Calculated properties

Compound; Space group; System; Method; Calculated bandgap energy [eV]; experimental value
ScAlN2; P4/mmm; -; GW (G0W0@PBE); 1.92; -
Al2GaLuO6; R3; -; HSE06@PBE; 5.63; -
cubic yttrium oxyfluoride; F-43m; -; DFT (PBEsol); 5.82; YOF (R-3m): band gap 7.2 eV (powder)
O6PbSnZr2; P4/mmm; -; DFT-LDA; 1.98; -
CdHF; F-43m; -; r2SCAN meta-GGA; 2.73; -
GeNi2Pt2Si3; Pm; P = 2.5 GPa; DFT (PBE); 0.00; -
gadolinium oxide; P6/mmm; -; HSE06 hybrid DFT; 2.97; Gd2O3 (bixbyite, Ia-3): band gap 5.3 eV
AuRbSe; Cmcm; (001)-plane biaxial strain: +1.5%; DFT (PBEsol); 1.65; -
1T-SSeSn; -; (0001)-plane biaxial strain: -0.5%; PBE0; 2.11; SSeSn (alloy, P-3m1): band gap 1.59 eV (nanostructure, diffuse reflectance)
Co2Nb; Fd-3m; -; r²SCAN+rVV10; 0.00; band gap 0 eV (MgCu2 type, a metal, no gap)
O6SW; P4mm; -; HSE06@PBE; 3.13; -
zirconium diselenide; -; nanosheet, -2.4% uniaxial strain along the shortest lattice vector; PBE0@PBE; 1.59; -